Simulation summary

When La2 O3 (P-3m1, trigonal) (on the lattice of Y2O3) is calculated with SCAN, the calculated band gap is 3.9 eV. Measurements on unstrained La2 O3 (hexagonal, P-3m1) find a band gap of 5.8 eV.

When Al1 As1 In1 P1 (Pmm2, orthorhombic) is calculated with GW (G0W0 from PBEsol), the calculated band gap is 1.7 eV.

We ran HSE06 on ordered Ga0.25Al0.75N (P-43m, cubic) and found that its calculated band gap is 4.6 eV. Experiment gives Ga0.25Al0.75N (alloy, wurtzite, P63mc) a band gap of 5.25 eV (film, 300 K, deep-UV photoluminescence).

When Ag1 Ge1 Li1 O3 (Pmm2, orthorhombic) is calculated with PBE0@PBE, the calculated band gap is 2.7 eV.

We ran PBE+D3(BJ) on Nb1 S7 Se1 W3 (Cm, monoclinic) (+2% uniaxial strain along [100]) and found that its calculated band gap is 0.0 eV.

When Al4 S1 Se2 Te1 (P3m1, trigonal) (+1.5% biaxial strain in the (0001) plane) is calculated with GW (G0W0 from PBE), the calculated band gap is 1.8 eV.

When In1 Sb1 Te3 (Immm, orthorhombic) (at 6 GPa) is calculated with PBE, the calculated band gap is 0.0 eV.

When ordered CdS0.5Se0.5 (I2_12_12_1, orthorhombic) (+1% biaxial strain in the (001) plane) is calculated with HSE06@PBE, the calculated band gap is 1.5 eV.